First-principles data

crystal  symmetry  system  lab value  method  remark  result
wolframite-type magnesium molybdate  P2/c  (001)-plane biaxial strain: -2.4%  MgMoO4 (C2/m): optical gap 4.97 eV (the energy at which the edge's Urbach tails converge, from 100 to 500 K, by optical absorption, on a single crystal)  PBEsol  -  calculated smallest valence-to-conduction band gap at the same k-point 2.651 eV
AlIn5SbAs5  P1  -  -  r2SCAN  -  E_f -0.22 eV atom⁻¹
RbK3Zn2Se4  Cm  -  -  PBEsol  -  ε(0) 8.8
CaMgK2I6  Pm  on the lattice of CaMgTl2I6  -  r2SCAN+rVV10  -  mean NN distance 3.045 angstrom; K-site bond distance averaged over the first neighbor shell 3.630 angstrom
Hf5TiS6  P-62m  +2% (0001) biaxial strain, out-of-plane dimension fixed  -  HSE06  -  average DOS within approximately ±0.4 eV of the Fermi level 0.089 states/eV per atom; E_strain 14.23 meV/atom; mean in-plane normal stress in the tension-positive convention 6.544 GPa
Mg2Cd2STe3  Cm  (001)-plane biaxial strain: -2.4%  -  BEEF-vdW  -  calculated smallest valence-to-conduction band gap at the same k-point 1.128 eV
MgZn2O3  I4/mmm  +1.6% (001) biaxial strain, out-of-plane dimension fixed  MgZn2O3 (alloy, P63mc): band gap 3.99 eV (film, optical transmission)  HSE06  -  calculated smallest valence-to-conduction band gap at the same k-point 4.136 eV
CdGaAlSeS2Te  P1  -  -  PBEsol  -  transverse sound velocity vt of the polycrystalline aggregate 2.123 km s⁻¹; θD from elastic constants 239.9 K
InSnSb  P3m1  -  -  SCAN+rVV10  -  average DOS within approximately ±0.2 eV of the Fermi level 0.367 states/eV per atom; mean carrier speed at the Fermi energy 10.05 10⁵ m/s
Ca2SbAu  I4/mmm  -  -  OFR2  -  average volume per atom 25.4 Å^3/atom
Nb6SnIr  Pm-3  -  -  PET-OMAD-S (machine-learned potential)  -  G_VRH 70.88 GPa; VRH Young's modulus 187.7 GPa; maximum phonon frequency at Γ (simulation cell) 240.1 cm-1; polycrystalline Poisson's ratio ν (Hill average) 0.324; longitudinal wave velocity of the polycrystalline aggregate 5.126 km s⁻¹; transverse sound velocity vt of the polycrystalline aggregate 2.616 km s⁻¹
Al2Y  I4/mmm  -  Al2Y (Fd-3m): density 3.933 g/cm³ (X-ray density)  PBEsol  -  density 3.853 g/cc; mean NN distance 2.877 angstrom; lattice parameter a 3.319 angstrom; lattice parameter c 11.18 angstrom; mean Al-site bond distance (CN = 12) 3.068 angstrom
HfWSi2C4  P3m1  -  -  r2SCAN  -  average DOS within approximately ±0.2 eV of the Fermi level 0.301 states/eV per atom
VRh3Ga2  P4/mmm  -  -  PET-OMat-S (machine-learned potential)  -  bulk modulus B 189 GPa
FeGa2Te4  P-42m  -  -  WC  not the ground state  magnetic moment 0.56 μB per atom
Na2TaBiO6  R3  (0001)-plane biaxial strain: -0.8%  -  r2SCAN  -  lattice parameter a 5.527 angstrom; lattice parameter c 13.93 angstrom; density 7.193 g/cc; mean NN distance 2.049 angstrom; minimum distance from Bi to its nearest neighbors 2.066 angstrom; longest Bi–X distance (X = first-shell neighbor) 2.103 angstrom
Ag2HgSnSe2S2  C2  -  -  HSE06  -  calculated energy band gap 0.71 eV
Mg3PtZn2  P4/mmm  -  -  PBEsol  without LO-TO splitting  highest phonon wavenumber at q = 0 (without LO–TO splitting) 320 cm-1
NaAlPoTe  Ima2  -  -  LDA  doubtful  directionally averaged hole effective mass (harmonic mean) 0.643 m_0
Ga3Sb2N  Cmc21  -  -  HSE06  -  calculated energy band gap 0.61 eV
Zn3CdSSe2Te  Cm  -  -  PBEsol  -  longitudinal wave velocity of the polycrystalline aggregate 4.129 km s⁻¹; transverse sound velocity vt of the polycrystalline aggregate 2.118 km s⁻¹; θD from elastic constants 244.1 K
NbCo2Ti  Fm-3m  -  -  PBEsol  -  average volume per atom 13.4 Å^3/atom
Mg2CdZn2S5  I-4m2  -  -  r2SCAN  -  ε(0) 7.7
Cu3S2  R32  -  -  r2SCAN  doubtful  electron-phonon resistivity at 300 K 168.8 μΩ·cm
W4Si3Ge5  Imm2  at 5 GPa  -  PET-OMAD-S (machine-learned potential)  -  min. optical phonon freq. at Γ (imag. as negative) 137.9 cm-1
Hf2SnSiO8  Cmm2  -  -  r2SCAN  -  min. optical phonon freq. at Γ (imag. as negative) 77.56 cm-1
PdSi  P4/nmm  -  -  r2SCAN  without LO-TO splitting  highest phonon wavenumber at q = 0 (without LO–TO splitting) 357 cm-1
Cd3SbCl3  Pm  -  -  MACE-MPA-0 (machine-learned potential)  -  θD from elastic constants 112.1 K
Zn2SnTe4  I-4  -  -  HSE06  -  calculated energy band gap 1.19 eV
Y3GaO6  R3  -  -  r2SCAN  doubtful  directionally averaged hole effective mass (harmonic mean) 2.776 m_0
WC (tungsten carbide)  P21/m  -  WC (P-6m2): volume 10.32 Å³/atom (diffraction)  PBEsol  -  average volume per atom 11.0 Å^3/atom
Ag4NiAu  P4/mmm  fixed Rh4NiAu cell  -  PBEsol  -  min. optical phonon freq. at Γ (imag. as negative) 73.17 cm-1